TiNiSi-type GeMnNi, +1.2% uniaxial strain parallel to [010]; optB88-vdW; electronic DOS in a window of about ±0.4 eV centered on the Fermi energy 0.538 states/eV per atom; DOS spin polarization near EF -36.84 %; maximum local spin moment 2.974 Bohr magnetons
TiNb3Ru4 [P4/mmm]; SevenNet-0 (machine-learned potential); enthalpy of formation -0.36 eV per atom
tetragonal Al2Mo [No. 139]; vdW-DF-C09; electronic DOS in a window of about ±0.2 eV centered on the Fermi energy 0.940 states/eV per atom; avg. Fermi velocity vF 3.018 10⁵ m/s
HfZrSe4, sheet, +2.4% uniaxial strain in its plane, at right angles to a shortest lattice vector; PBE; E_vac − E_VBM 5.48 eV
cubic MnZn [No. 221]; r2SCAN; electronic DOS in a window of about ±0.2 eV centered on the Fermi energy 0.502 states/eV per atom; avg. Fermi velocity vF 6.195 10⁵ m/s; DOS spin polarization near EF -42.41 %; maximum local spin moment 3.812 Bohr magnetons [measured: Mn0.50Zn0.50 (alloy, β1, CsCl type, Pm-3m): ordered moment = 3.4 μB (for Mn, canted, total Mn moment, neutron diffraction)]
face-centered cubic Co; PBE; C12 174.0 GPa; C44 146.8 GPa; maximum local spin moment 1.688 Bohr magnetons; Poisson's ratio (Hill) 0.293; polycrystalline longitudinal sound velocity 6.245 km s⁻¹; vt (polycrystal) 3.377 km s⁻¹ [measured: C12 = 160 GPa (298 K), C44 = 92 GPa (298 K), Poisson's ratio = 0.337 (β (fcc), 298 K); Co (P63/mmc): longitudinal speed of sound = 5.827 km/s (298 K), transverse speed of sound = 3.04 km/s; Co (cubic close-packed (fcc), nanocrystalline, Fm-3m): ordered moment = 1.8 μB (film, 21.6 nm, for Co, 300 K, SQUID magnetometry)]
tetragonal CaO3Ti [No. 99]; HSE06; theoretical min. direct gap 4.504 eV [measured: CaO3Ti (orthorhombic perovskite, Pnma): smallest direct gap = 3.5 eV (Gamma-Gamma, approximate)]
orthorhombic BaO6Ru2Sr [No. 38], under biaxial strain of +2.4% in the (001) plane; revTPSS; electronic DOS in a window of about ±0.2 eV centered on the Fermi energy 0.587 states/eV per atom
SrPbCrNbO6 [F-43m]; r2SCANh; maximum local spin moment 2.806 Bohr magnetons
Fe8Co5Ni3 [P2/m], -1.6% biaxial strain in the (001) plane; EAM (force field) (remark: doubtful: it relaxed to a cell whose proportions differ from the given one's by over 8%); strain energy per atom 2.783 meV per atom; mean in-plane stress (negative in compression) -2.397 GPa
trigonal AsBi7Se4 [No. 156], shear strain of +1.5% between the [1-100] and [0001] directions; PBE+D3(BJ); theoretical energy gap 0.00 eV
In3GaSb4 [R3m]; PET-MAD-S 1.6 (machine-learned potential); C44 20.77 GPa
K2Ca2AsP [P4mm]; MACE-MPA-0 (machine-learned potential); incompressibility 23 GPa
tetragonal NTaV [No. 129]; PBEsol; density ρ 11.97 g/cc; avg. NN distance rNN 2.102 angstrom; lattice parameter a 3.047 angstrom; cell length c 7.348 angstrom; average distance from the V site to its first coordination shell 2.067 angstrom
trigonal AlAs3GaIn [No. 156], shear strain of +5.4% between the [0001] and [11-20] directions; PBEsol; strain energy per atom 6.891 meV per atom; τ 1.662 GPa
orthorhombic C2Hf4N3Zr [No. 44], under biaxial strain of -1.5% in the (001) plane; PET-OMat-S (machine-learned potential); strain energy per atom 8.820 meV per atom; mean in-plane stress (negative in compression) -7.970 GPa